DFT results

Compound	Symmetry	System	Theory	Cell volume per atom [Å3/atom]	observed
trigonal indium(III) sulfide	P-3m1	(0001)-plane biaxial strain: -1%	PET-OMat-S+D3(BJ) (machine-learned potential)	22	unstrained In2S3 (R-3c): volume 21.83 Å³/atom (diffraction)